DFT results

SevenNet-l3i5 (machine-learned potential) predicts that MoSSe (space group P-6m2) (remark: doubtful: it includes the strain energy of another functional's geometry) has an enthalpy of formation of -0.75 eV/atom.

PBEsol+D3(BJ) gives trigonal Al2NP (space group P3m1) ((0001) biaxial strain, ε = -1%) (remark: without LO-TO splitting) an ω_max(Γ) of 655 cm-1.

GFN1-xTB (tight binding) gives wurtzite GaP (space group P63mc) (+0.5% uniaxial strain along [11-20]) (remark: without LO-TO splitting) an ω_max(Γ) of 314 cm-1. Experimentally, unstrained GaP (zinc blende, F-43m) has a highest zone-centre phonon of 367 cm⁻¹ (Raman spectroscopy).

GGA-PBEsol predicts that CoPd2Ni3 (space group C2) (-1% uniaxial strain along [001]) has a magnetization M of 0.75 μB/atom.

r²SCAN predicts that monoclinic AlB5N3P3 (space group Cm) has an average electron effective mass of 0.52 m_e.

r²SCAN+rVV10 gives trigonal Zn2NiO3 (space group P-3m1) a V/N of 9.4 Å3/atom.

CHGNet 0.3.0 (machine-learned potential) gives trigonal NbSiC2 (space group P3m1) (ε_[1-100] = -1.5%, uniaxial) an E_strain of 0.031 meV per atom and a uniaxial stress σ (positive in tension) of -1.512 GPa.

MACE-MPA-0 (machine-learned potential) gives α-tin (space group Fd-3m) a V/N of 35.8 Å3/atom. In the lab, it shows a volume of 34.19 Å³/atom (diffraction).

r²SCAN+D3(BJ)-ATM predicts that monoclinic ordered W0.25Mo0.75S1.25Se0.75 (space group Cm) has a directionally averaged hole effective mass (harmonic mean) of 0.739 m_e.

GGA-PBEsol predicts that orthorhombic ordered Sn0.75Si0.25O2 (space group Pmmm) has a theoretical E_gap of 1.07 eV.

rev-vdW-DF2 gives trigonal ordered TiSe0.25Te1.75 (space group P3m1) an enthalpy of formation of -0.66 eV/atom.

r²SCAN gives rhombohedral ordered CdSn0.5Ge0.5O3 (space group R3) an average electron effective mass of 0.17 m_e.